Calculated properties

formula & symmetry & system & theory & remark & electron affinity [eV] & experiment \\
\hline
AgHF2 & R-3m & (11-20) face, film thickness 7.4 Å & DFT-PBE & - & 4.1 & - \\
Sn3GeTeS3Se4 & - & sheet & DFT (LDA) & - & 5.7 & - \\
CdZn3O4 & P3m1 & (11-20) surface, 4.9 Å film & DFT-PBEsol & - & 4.6 & - \\
SnPt2Se6 & - & sheet & DFT-PBE & - & 4.5 & - \\
KHS & P2_1/m & (010) face, film thickness 9.7 Å & PBE+D3 & - & 1.8 & - \\
BiSeI & Pnma & (010) surface, 6.3 Å film & DFT (LDA) & - & 4.5 & BiSeI (Pnma): electron affinity = 4.1 eV (film, UPS ionisation energy minus the measured optical gap) \\
GeSb2Se4 & R3m & sheet, number of layers: 1 & DFT (LDA) & doubtful & 5.1 & - \\
orthorhombic tridymite (SiO2) & C222_1 & (110) face, film thickness 13.2 Å & PBE+D3 & - & 5.0 & SiO2 (amorphous): electron affinity = 0.9 eV (300 K, approximate) \\